{"compound": "intermetallic La3Ru4Cu2Ga9", "space_group": "Cmmm", "method": "r²SCAN", "density [g/cm³]": 8.19, "cohesive energy [eV/atom]": 4.38, "states at Fermi level [per eV per atom]": 0.58}
{"compound": "RbSnP (rubidium tin phosphide)", "space_group": "P6_3mc", "method": "HSEsol", "net moment [μB per atom]": 0.00}
{"compound": "Rb3NiPd2F9", "space_group": "P-3m1", "method": "PBE+U", "volume [Å³ per atom]": 15.8}
{"compound": "RbYSe2 (rubidium yttrium selenide)", "space_group": "R-3m", "method": "HSEsol", "calculated least direct gap [eV]": 3.53, "density [g/cm³]": 4.65, "energy above competing phases [meV/atom]": -160}
{"compound": "Ba2ZrB4O10", "space_group": "C2", "method": "r²SCAN", "energy of formation [eV per atom]": -3.04}
{"compound": "intermetallic LaZn5", "space_group": "P6/mmm", "experiment": "volume = 18.36 Å³/atom (296 K, diffraction)", "method": "GGA-PBE", "volume [Å³ per atom]": 18.4}
{"compound": "cubic Rb3Sb", "experiment": "Rb3Sb (cubic): density = 3.64 g/cm³ (X-ray density)", "method": "r2SCAN+rVV10", "density [g/cm³]": 3.76, "energy above competing phases [meV/atom]": -55, "cohesive energy [eV/atom]": 1.84}
{"compound": "Li6Sb4S9", "space_group": "C2/m", "method": "GGA-PBEsol", "density [g/cm³]": 3.41}
{"compound": "Cs2PdAs2", "space_group": "Cmcm", "method": "HSEsol", "calculated least direct gap [eV]": 1.85, "density [g/cm³]": 5.25, "energy above competing phases [meV/atom]": -104}
{"compound": "ThTiO4 (thorium titanium oxide)", "space_group": "I4_1/amd", "method": "r²SCAN", "energy of formation [eV per atom]": -3.74}
{"compound": "CsKSe (cesium potassium selenide)", "space_group": "P4/nmm", "method": "GGA-PBE", "energy of formation [eV per atom]": -1.08}
{"compound": "BiIn2Te2", "space_group": "R-3m", "method": "r2SCAN+rVV10", "net moment [μB per atom]": 0.00}